DFT results

When orthorhombic Cu2NiTeO6 (#73) is calculated with r2SCAN+U, the modulus of rigidity is 64 GPa and the E-modulus is 171 GPa.
We ran r2SCAN on a (041)-oriented orthorhombic NbTe5 surface (#63) and found that its surface formation energy is 0.09 J m⁻².
We ran r2SCAN on a (210)-oriented antiperovskite Er3InN surface and found that its surface formation energy is 1.57 J m⁻².
When a (101)-oriented monoclinic Ni5Ge3 surface (#15) (no spin) is calculated with r2SCAN, the E_vac − E_F is 4.91 eV.
When tetragonal KLiS (#129) is calculated with r2SCAN, the cell volume per atom is 21.5 Å^3/atom.
We ran r2SCAN on orthorhombic SrCu2Al3 (#63) and found that its bulk modulus is 77 GPa.
When Ti3InN (Pm-3m) is calculated with r2SCAN, the maximum local magnetic moment is 0.38 Bohr magnetons, the magnetization is 0.00 T, the abs((N_↑ − N_↓)/(N_↑ + N_↓)) at E_F is 0.00 % and the E(lowest non-FM order) − E(FM) is -14 meV per magnetic atom.
We ran r2SCAN+rVV10 on cubic Y4MgGa12 (#229) and found that its cell volume per atom is 19.2 Å^3/atom.
When tetragonal MgGeTeO6 (#102) is calculated with HSE06, the calculated E_g (direct) is 3.16 eV.
We ran r2SCAN on a (113)-oriented orthorhombic LaCu5Si3 surface (#63) (remark: on (113), next to Cu and La) and found that its kinetic barrier to dissociation of surface-bound NH3 with the r2SCAN meta-GGA is 1.30 eV, its energy barrier for dissociating gaseous NH3 on the surface (r²SCAN) is 0.27 eV and its E_TS for NH3 dissociation in r2SCAN is 0.268 eV.
We ran r2SCAN on AcB6 (Pm-3m) and found that its net magnetization is 0.00 μB per atom.
When orthorhombic Sc5WRu6 (#65) is calculated with r2SCAN, the crystal density is 8.79 g cm⁻³, the energy relative to competing phases is -14 meV per atom, the cohesion energy is 6.05 eV atom⁻¹ and the electronic density of states at the Fermi level N(E_F) is 0.42 per eV per atom.
We ran r2SCAN on a (100)-oriented orthorhombic Ti2SnO6 surface (#58) and found that its E_vac − E_VBM is 7.98 eV.
When a (210)-oriented cubic ZrZn surface (#221) is calculated with LDA, the surface formation energy is 2.13 J m⁻².
We ran r2SCAN, against HSE06's band edges on a P dopant on a S site in monoclinic CuCdAlS3 (#8) and found that its ionization energy of the deepest defect level, measured from the nearer band edge is 0.93 eV, its acceptor charge transition level referenced to the VBM is 1.00 eV, its classical capture barrier height in the configuration coordinate diagram is 0.94 eV and its acceptor-related photoluminescence band maximum ħω_max is 0.82 eV.
We ran r2SCAN+rVV10 on a (103)-oriented tetragonal AgCdGaTe3 surface (#122) and found that its surface formation energy is 0.42 J m⁻².
We ran the study of a defect (r2SCAN, against HSE06's band edges) on interstitial Li in orthorhombic Y2W3O12 (Pbcn) and found that its mid-gap defect formation energy in the most favourable chemical-potential limit is 0.27 eV and its ΔE_f of the interstitial (E_F at mid-gap, μ of the pure element) is -2.64 eV.
We ran r2SCAN+D4 on rhombohedral La4Ir2Te (#166) and found that its sliding barrier ΔE_slide is 4.23 meV Å⁻² and its interlayer sliding barrier (at the harder gap if there are two) is 4.23 meV Å⁻².
We ran r2SCAN on Ru at infinite dilution in triclinic La27RuIr17 (#1) and found that its enthalpy of solution of the dopant is 0.08 eV, its dopant solution enthalpy ΔH_sol at the solid solubility limit is 0.08 eV, its dopant relaxation volume is -4.1 Å^3 and its binding energy of the impurity-vacancy pair is -0.10 eV.
We ran r2SCAN on rhombohedral In8(BF6)(AsF6)7 (#148) (remark: the magnetic order is undecided) and found that its maximum local magnetic moment is 0.07 Bohr magnetons, its magnetization is 0.03 T and its abs((N_↑ − N_↓)/(N_↑ + N_↓)) at E_F is 100 %.
When the (10-11) surface of Pd3InGa2 (P6/mmm) is calculated with r2SCAN, the surface formation energy is 1.24 J m⁻².
We ran r2SCAN on the (11-21) surface of CaCdGe (P-62m) and found that its adsorption energy of the undissociated H2 molecule with the r²SCAN meta-GGA is -0.12 eV.
We ran r2SCAN on the Na interstitial in rhombohedral MgCdO2 (#166) (remark: with one Mg atom pushed out of its site, may include the filling of a band) and found that its binding energy E_b of one inserted Na atom is -4.01 eV and its insertion voltage for a single Na atom is -4.01 V.
Experimentally, Ba2ZnTeO6 (R-3m) has a band gap of 3.52 eV (12-layer polytype, powder, UV-visible absorption). When rhombohedral Ba2ZnTeO6 (#166) is calculated with HSE06, the calculated VBM–CBM gap is 4.00 eV.
We ran r2SCAN+U+rVV10 on a (101)-oriented tetragonal SrCuF4 surface (#140) and found that its surface formation energy is 0.78 J m⁻².
We ran r2SCAN on a (100)-oriented tetragonal DyCu4Al8 surface (#139) (remark: on the Al side of (100), next to Al and Cu) and found that its energy barrier for dissociating gaseous H2 on the surface (r²SCAN) is 0.479 eV, its H2 dissociated-state energy with the fragments next to each other (r2SCAN meta-GGA) is -0.43 eV and its E_TS for H2 dissociation in r2SCAN is 0.48 eV.
We ran r2SCAN on a dilute S solute in Ti2NbC3 (Pnma) and found that its solution energy of S on the C site is -0.99 eV, its E_sol(S_C) at the solubility limit is 1.40 eV and its volume change per S atom substituting for C is 9.5 Å^3.
When a (10-14)-oriented rhombohedral Lu2ScNi9 surface (#160) is calculated with r2SCAN, the surface formation energy is 2.13 J m⁻².
We ran PBEsol+U+V on Magnéli phase V5O9 (element: V) and found that its average linear-response Hubbard U is 6.58 eV, its mean extended Hubbard parameter V for metal–ligand pairs (linear response) is 1.30 eV and its PBEsol+U+V d-orbital weight at the VBM is 55 %.
When hexagonal Bi2Si3O9 (#176) is calculated with HSE06, the static dielectric constant κ is 8.9.
When Sc3AsS (Pnma) is calculated with r2SCAN, the elongation of the crystal's equilibrium form is 1.09, the flatness of the Wulff polyhedron is 1.199, the Wulff area ratio A_{hkl}/A_total for the dominant form is 22 %, the Wulff-shape surface energy Σγ_hkl A_hkl/ΣA_hkl is 1.03 J m⁻², the ΔE_f (5 nm particle) is -1.324 eV atom⁻¹ and the sphericity Ψ of the equilibrium particle shape is 0.94.
When monoclinic In24WAs7Te24 (#8) is calculated with HSE06, the calculated VBM–CBM gap is 0.56 eV.